[PBEsol] Pb2ZrTiO6 in Amm2, +4.5% biaxial strain in the (001) plane: lattice constant a = 8.291 Å, lattice constant b = 6.030 Å, lattice constant c = 5.726 Å, density = 7.534 g/cm³, mean distance to the nearest neighbour = 2.029 Å, shortest distance from Pb to its first shell of neighbours = 2.338 Å
[PBE] NiAsP4 in Pna21: largest spin moment on one atom = 0.000 μB
[rVV10] CuLaS2 in P21/c: theoretical band gap = 1.26 eV
[HSE06@PBE] SnSiS2Se2, two-dimensional (2D) nanosheet, ε_biax = -1.2% in plane: theoretical band gap = 0.80 eV
[HSE06@PBE] zinc tin diphosphide in Fdd2, I-4 ordering: theoretical band gap = 1.83 eV [measured: ZnSnP2 (I-42d): band gap = 1.45 eV (298 K)]
[PBE] aurous bromide, two-dimensional (2D) nanosheet: ionization potential = 5.40 eV
[HSE06@PBE] hexagonal lanthanum trichloride, biaxially strained by -2.4% in the (0001) plane: theoretical smallest direct gap = 6.826 eV [measured: unstrained LaCl3 (P63/m): optical gap = 6.53 eV (10 K, luminescence excitation spectrum)]
[HSE06] TiZr2HfO8 in Cm, 12 GPa: theoretical band gap = 4.48 eV
[r²SCAN] Al7P3As2Sb2 in R3m: lattice constant a = 4.048 Å, lattice constant c = 69.72 Å, density = 3.399 g/cm³, mean distance to the nearest neighbour = 2.437 Å, shortest distance from P to its first shell of neighbours = 2.368 Å, longest distance from P to its first shell of neighbours = 2.444 Å
[vdW-DF] Ti2Ta2NbCo5 in P4/mmm, -1.5% biaxial strain in the (110) plane: volume = 14.1 Å³/atom
[PBEsol] dhcp metallic silver: density of states at the Fermi level = 0.263 states/eV per atom
[PBEsol] BZrN2Cl in I-4m2: static dielectric constant = 18.6
[PBEsol] PdPt8Fe7 in Cmmm: volume = 13.6 Å³/atom
[SevenNet-l3i5 (machine-learned potential)] PbRuBa2O6 in P4/mmm: shear modulus (Hill average) = 64.78 GPa, Young's modulus (Hill average) = 161.7 GPa, elastic constant C11 = 223.8 GPa, elastic constant C12 = 62.52 GPa, elastic constant C13 = 52.56 GPa, elastic constant C33 = 185.1 GPa
[PBEsol] cubic strontium titanium oxide, ε_[111] = +2.4%, uniaxial: lattice constant a = 3.910 Å, density = 5.101 g/cm³, mean distance to the nearest neighbour = 2.111 Å, shortest distance from O to its first shell of neighbours = 1.955 Å, longest distance from O to its first shell of neighbours = 1.955 Å, mean transverse strain = -0.571 % [measured: unstrained SrTiO3 (Pm-3m): a = 3.905 Å (diffraction), density = 5.13 g/cm³ (synthetic)]
[MACE-MPA-0+D3(BJ) (machine-learned potential)] GaInSSe in P3m1, biaxially strained by +3.6% in the (0001) plane: energy relative to the unstrained cell = 20.33 meV/atom, mean in-plane stress, positive in tension = 3.277 GPa
[PET-OMat-S (machine-learned potential)] GaIn3P4 in P-43m: formation energy = -0.27 eV/atom
[LDA] In2Al4As4BiP in P3m1, 4.5 GPa: density of states within about 0.4 eV of the Fermi level = 0.146 states/eV per atom
[PBE] ZnMnSe2 in R3m (remark: not the ground state): lattice constant a = 4.116 Å, lattice constant c = 20.18 Å, density = 4.683 g/cm³, mean distance to the nearest neighbour = 2.503 Å [measured: Zn0.5Mn0.5Se (alloy, wurtzite, P63mc): density = 4.7869 g/cm³ (X-ray density, X-ray diffraction)]
[PBEsol] carborundum in P3m1: volume = 10.5 Å³/atom [measured: SiC (24-layer polytype, R3m): volume = 10.37 Å³/atom (diffraction)]
[PBE] copper scandium oxide in P63/mmc, cell parameters taken from CuGaO2: theoretical band gap = 2.10 eV [measured: unstrained CuScO2 (phase not stated): optical gap = 3.3 eV]
[PW91] Si3CGe2 in Imm2: density of states within about 0.2 eV of the Fermi level = 0.082 states/eV per atom
[PBE+D3(BJ)] GaIn5Te2Se4 in P3m1, ε_[11-20] = +1%, uniaxial: mean transverse strain = -0.283 %
[PBE] AuTi3La2Si4 in P-4m2: density of states within about 0.2 eV of the Fermi level = 0.866 states/eV per atom